Simulation summary

Compound & Symmetry & System & Theory & Remark & Result & experiment \\
\hline
Rh2NiGe & Fm-3m & (110) surface, 4.2 Å film & HSE & doubtful: the cells may be in different spin or electronic states, so their differences needn't come from the stated change & net moment 0.55 μB/atom & - \\
Mg$_2$ZnN$_2$ & I4/mmm, No. 139 & - & GGA-PBEsol & - & energy of formation -0.53 eV/atom & - \\
Nb2VMo & F-43m & (110) surface, 8.9 Å film & WC & - & work function 4.13 eV & - \\
B$_2$NP & Pmc2$_1$, No. 26 & S$_{\mathrm{P}}$, 1 out of 16 & HSE & doubtful: it includes the strain energy of another functional's geometry & substitution energy 2.01 eV & - \\
FeNiSe$_4$ & C2/m, No. 12 & ultrathin sheet, 1-layer & HSEsol & - & computed band gap 0.00 eV & - \\
FePd$_3$Cu (010) & Cmcm, No. 63 & slab thickness = 8.9 Å & r²SCAN & - & net moment 0.88 μB/atom & - \\
KCuH$_2$ & I-42d, No. 122 & - & DFT-LDA & - & elastic constant C33 63.69 GPa; elastic constant C44 17.23 GPa; Poisson's ratio (Hill average) 0.314; longitudinal speed of sound in a polycrystal 4.572 km/s; transverse speed of sound in a polycrystal 2.382 km/s; elastic Debye temperature 345.5 K & - \\
ZnIn8 & I4/mmm & (100) surface, 9.9 Å film & DFT-LDA & - & work function 4.05 eV & - \\
La$_2$AgCu (010) & Pmn2$_1$, No. 31 & slab thickness = 7.5 Å & HSE & - & work function 2.37 eV & - \\
GeC2N4 & Pn-3m & - & evGW@r²SCAN & - & computed band gap 7.68 eV & - \\
ZrRu$_2$Sn & P4/mmm, No. 123 & neutral O$_{\mathrm{i}}$, 32-atom supercell, elemental reference states & r²SCAN & - & defect formation energy -0.85 eV & - \\
gadolinium aluminate perovskite & Pnma, No. 62 & Cd$_{\mathrm{Al}}$, 1 out of 8 & GGA-PBEsol & - & computed widest gap near the Fermi level 3.046 eV; computed gap between filled and empty levels 0.000 eV & undoped GdAlO3 (Pnma): optical gap = 7.08 eV (host exciton energy) \\